formula  space group  case  method  remark  calculated band gap [eV]  experiment
tetragonal NbTi3ZrN5  I4mm  -  HSE06  -  0.00  -
orthorhombic Ag3Co  Pmm2  -  r2SCAN  -  0.00  -
In2GaP2Sb  I4mm  -  LDA  -  0.00  -
Li2PbHfSe4  Pmm2  -  PBEsol  -  0.38  -
hexagonal Zr2Pb2P3Cl3  P-6m2  -  WC  -  0.00  -
cubic SnSiO4  F-43m  -  PBEsol  -  2.96  -
monoclinic HgCd3Te4  Cm  +2% (100) biaxial strain  HSE06@PBE  -  0.67  Cd0.75Hg0.25Te (alloy, F-43m): optical gap = 1.15 eV (film, electrodeposited as x = 0.72, annealed at 300 C with Hg loss, optical absorption)
Sr2HfSnO6  I4/m  -  PBE  -  4.57  -
rhombohedral AlGa3Sb4  R3m  -1% uniaxial strain parallel to [0001]  RPBE  -  0.00  -
cubic zinc fluoride  Fm-3m  -  r2SCAN  -  4.23  ZnF2 (P42/mnm): band gap = 7.0 eV
cubic potassium hexabromoselenate  Fm-3m  +0.5% (001) biaxial strain  PBE0@PBE  -  3.08  -
trigonal Al3InB2N6  P3m1  -  GW (G₀W₀@PBE)  -  1.98  -
calcite-type gallium borate  -  +1.2% (0001) biaxial strain  PBEsol  -  3.94  -
monoclinic ZrHf6N7  C2/m  +2.4% biaxial strain parallel to (001), zero out-of-plane strain  r2SCAN  -  0.00  -
tetragonal ZrSr2O4  I4/mmm  with the lattice vectors of Sr2VO4  WC  -  3.49  -
trigonal Mg2STe  P3m1  -  r2SCAN  -  2.12  -
tetragonal Co7Cu  P4/mmm  -1.5% (001) biaxial strain  PBE  -  0.00  -
orthorhombic ZrHfGe2O8  C222  -  HSE06  -  4.46  -
trigonal LiNaS2  P3m1  +1.5% (0001) biaxial strain  GW (G₀W₀@PBE)  -  2.82  -
tetragonal Al2YLaO6  P4/mmm  at 7.5 gigapascals  HSE06@PBE  -  4.90  -
CdZnSSe  R3m  -  WC  -  1.12  Cd0.5Zn0.5S0.5Se0.5 (wurtzite, P63mc): band gap = 2.43 eV (film, 300 K, optical transmission)
monoclinic PtHfS4  P2/m  +2.4% biaxial strain parallel to (100), zero out-of-plane strain  HSE06@PBE  -  1.27  -
cubic Co2CaS4  Fd-3m  -  HSE06  -  2.05  -
trigonal HfGe2SiO8  P3  -1.2% (0001) biaxial strain  HSE06@PBE  -  5.48  -
inverse perovskite InLa3O  -  -  WC  -  0.00  band gap = 0 eV (perovskite, a metal, no gap)
hexagonal ReTi2WS8  P-6m2  -  LDA  -  0.00  -
orthorhombic Al4PAs3  Pmm2  -  TPSS  -  1.37  -
berthierite (FeSb2S4)  -  -  PBE0  doubtful  2.08  -
orthorhombic SnC3  Pmm2  -  LDA  -  0.00  -
tetragonal AlScLa2O6  P4/mmm  -  HSEsol  -  4.22  -
trigonal AlGaInAs3  P3m1  +5.4% shear, axes [0001] and [11-20]  GW (G₀W₀@PBE)  -  0.54  -
cubic ZrO2  Fm-3m  -  HSE06@PBE  -  5.33  band gap = 5.7 eV (cubic)